MACE-MPA-0 (machine-learned potential) predicts that Mo<sub>5</sub>TiSb<sub>2</sub> in P-4m2 has a C44 of 43.92 GPa, a polycrystalline Poisson's ratio ν (Hill average) of 0.372, a longitudinal sound speed in the polycrystalline material of 5.563 km s⁻¹, a transverse elastic wave velocity in the polycrystal of 2.507 km s⁻¹ and a Debye temperature Θ<sub>D</sub> from the average sound velocity of 330.3 K.
PET-OMat-S (machine-learned potential) predicts that BeMg2Zn2Te5 in R3m has a C44 of 14.56 GPa, a polycrystalline Poisson's ratio ν (Hill average) of 0.306, a longitudinal sound speed in the polycrystalline material of 3.721 km s⁻¹, a transverse elastic wave velocity in the polycrystal of 1.966 km s⁻¹ and a Debye temperature Θ<sub>D</sub> from the average sound velocity of 210.4 K.
MACE-MPA-0 (machine-learned potential) gives SnInMg<sub>6</sub> in P-6m2 a C44 of 14.10 GPa, a polycrystalline Poisson's ratio ν (Hill average) of 0.330, a longitudinal sound speed in the polycrystalline material of 4.176 km s⁻¹, a transverse elastic wave velocity in the polycrystal of 2.103 km s⁻¹ and a Debye temperature Θ<sub>D</sub> from the average sound velocity of 247.7 K.
MACE-MPA-0 (machine-learned potential) predicts that AgRh<sub>2</sub>Y<sub>3</sub> in P4/mmm has a C44 of 30.24 GPa, a polycrystalline Poisson's ratio ν (Hill average) of 0.331, a longitudinal sound speed in the polycrystalline material of 4.061 km s⁻¹, a transverse elastic wave velocity in the polycrystal of 2.042 km s⁻¹ and a Debye temperature Θ<sub>D</sub> from the average sound velocity of 244.2 K.
MACE-MPA-0 (machine-learned potential) predicts that LiScBa<sub>2</sub>O<sub>4</sub> in P4/mmm has a C44 of 11.38 GPa and a polycrystalline Poisson's ratio ν (Hill average) of 0.325.
SevenNet-l3i5 (machine-learned potential) gives ordered CdS<sub>0.5</sub>Se<sub>0.25</sub>Te<sub>0.25</sub> in I-42m a C44 of 19.80 GPa, a polycrystalline Poisson's ratio ν (Hill average) of 0.363, a longitudinal sound speed in the polycrystalline material of 3.606 km s⁻¹, a transverse elastic wave velocity in the polycrystal of 1.673 km s⁻¹ and a Debye temperature Θ<sub>D</sub> from the average sound velocity of 181.7 K.
PET-MAD-S 1.6 (machine-learned potential) predicts that Rh<sub>2</sub>RuCuTi<sub>8</sub> in I4/mmm has a C44 of 88.81 GPa, a polycrystalline Poisson's ratio ν (Hill average) of 0.294, a longitudinal sound speed in the polycrystalline material of 5.717 km s⁻¹, a transverse elastic wave velocity in the polycrystal of 3.086 km s⁻¹ and a Debye temperature Θ<sub>D</sub> from the average sound velocity of 413.6 K.
PET-MAD-S 1.6 (machine-learned potential) predicts that Ta<sub>2</sub>TiSi<sub>2</sub> in P4/mbm has a C44 of 127.9 GPa, a polycrystalline Poisson's ratio ν (Hill average) of 0.199, a longitudinal sound speed in the polycrystalline material of 5.791 km s⁻¹, a transverse elastic wave velocity in the polycrystal of 3.551 km s⁻¹ and a Debye temperature Θ<sub>D</sub> from the average sound velocity of 470.1 K.
PET-OMat-S (machine-learned potential) predicts that ordered In<sub>0.4</sub>Al<sub>0.6</sub>P<sub>0.8</sub>As<sub>0.2</sub> in R3m has a C44 of 32.65 GPa, a polycrystalline Poisson's ratio ν (Hill average) of 0.269, a Vickers hardness predicted by an empirical model of 5.612 GPa, a longitudinal sound speed in the polycrystalline material of 5.714 km s⁻¹, a transverse elastic wave velocity in the polycrystal of 3.213 km s⁻¹ and a Debye temperature Θ<sub>D</sub> from the average sound velocity of 371.6 K.
PET-OMAD-S (machine-learned potential) gives ordered Hg<sub>0.4</sub>Zn<sub>0.6</sub>S<sub>0.6</sub>Te<sub>0.4</sub> in R3m a C44 of 17.23 GPa, a polycrystalline Poisson's ratio ν (Hill average) of 0.342, a longitudinal sound speed in the polycrystalline material of 3.552 km s⁻¹, a transverse elastic wave velocity in the polycrystal of 1.742 km s⁻¹ and a Debye temperature Θ<sub>D</sub> from the average sound velocity of 199.5 K.
PET-MAD-S 1.6 (machine-learned potential) predicts that In<sub>3</sub>P<sub>2</sub>As in P-3m1 has a C44 of 46.20 GPa, a polycrystalline Poisson's ratio ν (Hill average) of 0.268, a longitudinal sound speed in the polycrystalline material of 4.488 km s⁻¹, a transverse elastic wave velocity in the polycrystal of 2.527 km s⁻¹ and a Debye temperature Θ<sub>D</sub> from the average sound velocity of 301.1 K.
MACE-MPA-0 (machine-learned potential) predicts that GaRhV<sub>2</sub> in P4/mmm (remark: doubtful: the cell is unstable against strain in DFT) has a C44 of 99.56 GPa and a polycrystalline Poisson's ratio ν (Hill average) of 0.395.
PET-MAD-S 1.6 (machine-learned potential) gives GaLiTe<sub>2</sub> in R-3m a C44 of 25.22 GPa, a polycrystalline Poisson's ratio ν (Hill average) of 0.263, a longitudinal sound speed in the polycrystalline material of 3.359 km s⁻¹, a transverse elastic wave velocity in the polycrystal of 1.906 km s⁻¹ and a Debye temperature Θ<sub>D</sub> from the average sound velocity of 216.8 K.
MACE-MPA-0 (machine-learned potential) gives Pt<sub>2</sub>Ta<sub>5</sub>Ti in P-4m2 a C44 of 85.33 GPa, a polycrystalline Poisson's ratio ν (Hill average) of 0.334, a longitudinal sound speed in the polycrystalline material of 4.935 km s⁻¹, a transverse elastic wave velocity in the polycrystal of 2.465 km s⁻¹ and a Debye temperature Θ<sub>D</sub> from the average sound velocity of 320.4 K.
MACE-MPA-0 (machine-learned potential) gives Zr<sub>3</sub>CdN<sub>4</sub> in I4/mmm a C44 of 96.43 GPa, a polycrystalline Poisson's ratio ν (Hill average) of 0.292, a longitudinal sound speed in the polycrystalline material of 6.903 km s⁻¹, a transverse elastic wave velocity in the polycrystal of 3.740 km s⁻¹ and a Debye temperature Θ<sub>D</sub> from the average sound velocity of 536.1 K.
PET-OMAD-S (machine-learned potential) predicts that Lu<sub>2</sub>SiSe in R-3m has a C44 of 55.23 GPa, a polycrystalline Poisson's ratio ν (Hill average) of 0.358, a longitudinal sound speed in the polycrystalline material of 3.103 km s⁻¹, a transverse elastic wave velocity in the polycrystal of 1.458 km s⁻¹ and a Debye temperature Θ<sub>D</sub> from the average sound velocity of 173.7 K.
PET-OMAD-S (machine-learned potential) predicts that VMoPd in P4/nmm has a C44 of 75.63 GPa, a polycrystalline Poisson's ratio ν (Hill average) of 0.354, a longitudinal sound speed in the polycrystalline material of 5.625 km s⁻¹, a transverse elastic wave velocity in the polycrystal of 2.673 km s⁻¹ and a Debye temperature Θ<sub>D</sub> from the average sound velocity of 368.8 K.
PET-OMat-S (machine-learned potential) gives Ag<sub>4</sub>PdSr in P-6m2 a C44 of 27.54 GPa, a polycrystalline Poisson's ratio ν (Hill average) of 0.319, a longitudinal sound speed in the polycrystalline material of 3.643 km s⁻¹, a transverse elastic wave velocity in the polycrystal of 1.880 km s⁻¹ and a Debye temperature Θ<sub>D</sub> from the average sound velocity of 225.5 K.
r²SCAN predicts that ordered InP<sub>0.25</sub>As<sub>0.25</sub>Sb<sub>0.5</sub> in P-42m has a C44 of 33.36 GPa, a polycrystalline Poisson's ratio ν (Hill average) of 0.285, a Vickers hardness predicted by an empirical model of 3.912 GPa, a longitudinal sound speed in the polycrystalline material of 3.988 km s⁻¹, a transverse elastic wave velocity in the polycrystal of 2.187 km s⁻¹ and a Debye temperature Θ<sub>D</sub> from the average sound velocity of 231.1 K.
PET-OMat-S (machine-learned potential) predicts that Ga<sub>2</sub>In<sub>4</sub>Sb<sub>5</sub>As in P3m1 has a C44 of 17.74 GPa, a polycrystalline Poisson's ratio ν (Hill average) of 0.283, a Vickers hardness predicted by an empirical model of 3.039 GPa, a longitudinal sound speed in the polycrystalline material of 3.530 km s⁻¹, a transverse elastic wave velocity in the polycrystal of 1.941 km s⁻¹ and a Debye temperature Θ<sub>D</sub> from the average sound velocity of 200.4 K.
PET-OMat-S (machine-learned potential) gives Cu<sub>2</sub>HfMg in P4/mmm a C44 of 48.14 GPa and a polycrystalline Poisson's ratio ν (Hill average) of 0.319.
PET-OMAD-S (machine-learned potential) predicts that hexagonal GeO<sub>2</sub> has a C44 of 31.31 GPa, a polycrystalline Poisson's ratio ν (Hill average) of 0.224, a longitudinal sound speed in the polycrystalline material of 3.997 km s⁻¹, a transverse elastic wave velocity in the polycrystal of 2.384 km s⁻¹ and a Debye temperature Θ<sub>D</sub> from the average sound velocity of 329.1 K. When GeO2 (P3221) is measured, the C44 is 38.6 GPa (single crystal, Brillouin scattering), the longitudinal speed of sound is 4.1 km/s (α-quartz, polycrystal) and the transverse speed of sound is 2.55 km/s (α-quartz, polycrystal). When GeO2 (amorphous) is measured, the Poisson's ratio is 0.21. When GeO2 (tetragonal, P42/mnm) is measured, the Debye temperature is 870 K.
PET-OMat-S (machine-learned potential) gives AuTi<sub>2</sub> in I4/mmm a C44 of 80.72 GPa, a polycrystalline Poisson's ratio ν (Hill average) of 0.324, a longitudinal sound speed in the polycrystalline material of 4.561 km s⁻¹, a transverse elastic wave velocity in the polycrystal of 2.326 km s⁻¹ and a Debye temperature Θ<sub>D</sub> from the average sound velocity of 300.5 K.
MACE-MPA-0 (machine-learned potential) predicts that Zn<sub>2</sub>AgY<sub>3</sub> in P4/mmm has a C44 of 40.85 GPa, a polycrystalline Poisson's ratio ν (Hill average) of 0.271, a longitudinal sound speed in the polycrystalline material of 4.138 km s⁻¹, a transverse elastic wave velocity in the polycrystal of 2.318 km s⁻¹ and a Debye temperature Θ<sub>D</sub> from the average sound velocity of 268.6 K.
PET-OMat-S (machine-learned potential) gives ZnCo<sub>2</sub>Cr in Fm-3m a C44 of 104.4 GPa and a polycrystalline Poisson's ratio ν (Hill average) of 0.350.
GGA-PBEsol gives AlCo<sub>7</sub> in Fm-3m a C44 of 140.9 GPa, a maximum atom-resolved spin moment of 1.468 μB, a polycrystalline Poisson's ratio ν (Hill average) of 0.319, a longitudinal sound speed in the polycrystalline material of 6.328 km s⁻¹, a transverse elastic wave velocity in the polycrystal of 3.263 km s⁻¹ and a Debye temperature Θ<sub>D</sub> from the average sound velocity of 494.6 K.
PET-OMat-S (machine-learned potential) predicts that MnTlAl2 in I4/mmm (remark: not the ground state) has a C44 of 11.73 GPa, a polycrystalline Poisson's ratio ν (Hill average) of 0.181, a longitudinal sound speed in the polycrystalline material of 2.634 km s⁻¹, a transverse elastic wave velocity in the polycrystal of 1.644 km s⁻¹ and a Debye temperature Θ<sub>D</sub> from the average sound velocity of 208.9 K.
PET-OMAD-S (machine-learned potential) predicts that In<sub>3</sub>Ga<sub>2</sub>B<sub>2</sub>Bi<sub>7</sub> in R3m has a C44 of 14.55 GPa, a polycrystalline Poisson's ratio ν (Hill average) of 0.348, a longitudinal sound speed in the polycrystalline material of 2.845 km s⁻¹, a transverse elastic wave velocity in the polycrystal of 1.374 km s⁻¹ and a Debye temperature Θ<sub>D</sub> from the average sound velocity of 146.9 K.
SevenNet-0 (machine-learned potential) gives Ba2TlSbO6 in I4/m (remark: doubtful: the cell is unstable against strain in DFT) a C44 of 36.38 GPa and a polycrystalline Poisson's ratio ν (Hill average) of 0.334.
Stillinger-Weber (force field) predicts that ordered Cd<sub>0.75</sub>Hg<sub>0.25</sub>S<sub>0.5</sub>Se<sub>0.5</sub> in R3m has a C44 of 29.09 GPa, a polycrystalline Poisson's ratio ν (Hill average) of 0.265, a longitudinal sound speed in the polycrystalline material of 4.082 km s⁻¹, a transverse elastic wave velocity in the polycrystal of 2.308 km s⁻¹ and a Debye temperature Θ<sub>D</sub> from the average sound velocity of 256.9 K.
MACE-MPA-0+D3(BJ) (machine-learned potential) predicts that HfOHI in R-3m has a C44 of 10.20 GPa and a polycrystalline Poisson's ratio ν (Hill average) of 0.270.
MACE-MPA-0 (machine-learned potential) predicts that TaAlW6 in P4/mmm has a C44 of 95.28 GPa, a polycrystalline Poisson's ratio ν (Hill average) of 0.349, a longitudinal sound speed in the polycrystalline material of 5.005 km s⁻¹, a transverse elastic wave velocity in the polycrystal of 2.410 km s⁻¹ and a Debye temperature Θ<sub>D</sub> from the average sound velocity of 319.4 K.